First-principles data

Formula, Symmetry, Case, Functional, Result, lab value
Ta6GaPb, Pm-3, -, PET-OMat-S (machine-learned potential), lowest optical phonon at the zone centre (negative if imaginary) 52.72 cm⁻¹, -
tetragonal LaNi2Sn2, "I4/mmm, No. 139", -, MACE-MPA-0 (machine-learned potential), volume 21.3 Å³/atom, -
tetragonal Bi, "P4/nmm, No. 129", -, optB88-vdW, theoretical band gap 0.00 eV, "Bi (phase not stated): band gap 0.8 eV (monolayer, planar honeycomb bonded to SiC(0001), topologically nontrivial gap)"
monoclinic Ba2LaTaO6, "C2/m, No. 12", "biaxial ε∥ = -2%, (001) plane", PW91, volume 16.2 Å³/atom, -
monoclinic InAlO3, "Cm, No. 8", -, HSE06@PBE, theoretical band gap 3.61 eV, -
trigonal HgPbSSe, "P3m1, No. 156", -, PBEsol, hole mass (harmonic mean over directions) 0.713 m_e, -
tetragonal HfV3O8, "P-4m2, No. 115", -, MACE-MPA-0 (machine-learned potential), lowest optical phonon at the zone centre (negative if imaginary) -128.1 cm⁻¹, -
monoclinic SnSi11, "Cm, No. 8", -0.75% [001] uniaxial strain, PBE, theoretical smallest direct gap 0.407 eV, -
monoclinic Hf2ZrTiO8, "Cm, No. 8", external pressure of 2 GPa, PBEsol, mean electron effective mass 1.00 m_e, -
monoclinic Nb2W5, "C2/m, No. 12", +2% [100] uniaxial strain, r2SCAN, "density of states within about 0.2 eV of the Fermi level 0.414 states/eV per atom; energy relative to the unstrained cell 5.641 meV/atom; uniaxial stress, positive in tension 4.942 GPa", -
CuCl2, Pnnm, -2% biaxial strain in the (010) plane, LDA, density of states within about 0.2 eV of the Fermi level 0.913 states/eV per atom; largest spin moment on one atom 0.000 μB, "unstrained CuCl2 (monoclinic layered, C2/m): ordered moment 0.5 μB (for Cu, 2 K, neutron powder diffraction)"
trigonal SbGa5As6, "P31m, No. 157", -, PBEsol, density of states within about 0.4 eV of the Fermi level 0.204 states/eV per atom, -